crystal; symmetry; system; theory; result; measured
MgHf3S6; C2/m, no. 12; -; r2SCAN+rVV10; bulk modulus K 65 GPa; -
TlCu3In6SiTe13; P1, no. 1; temperature: 300; r²SCAN; lattice thermal conductivity along [001] at room temperature obtained by solving the BTE with r2SCAN force constants 0.25 W/mK; -
aluminum oxide; Pna21, no. 33; -; HSE06; calculated minimum direct band gap 7.00 eV; Al2O3 (R-3c): band gap = 8.8 eV
Al6Ge5; R-3c, no. 167; -; r²SCAN; "shear elastic modulus 50 GPa; elastic modulus 123 GPa"; -
Hf2BiS; P63/mmc; (10-10) surface; r²SCAN; workfunction 3.82 eV; -
RhH3; C2/m, no. 12; -; r2SCAN+rVV10; cell volume per atom 6.7 Å³/atom; -
Al3Zr7N11; P31m, no. 157; -; r²SCAN; net spin moment 0.00 μ_B/atom; -
Na7Cr4O8; P-3m1, no. 164; wavelength: 633, thickness: 10; r²SCAN; "minimum ħω_p over polarizations 0.00 eV; second-largest principal plasma energy ħω_p as a fraction of the largest 0.99; width of the transparency window above the lowest plasmon 1.13 eV; R at 633 nm 39 %; −ε1/ε2 at 633 nm 0.00; L* value 49"; -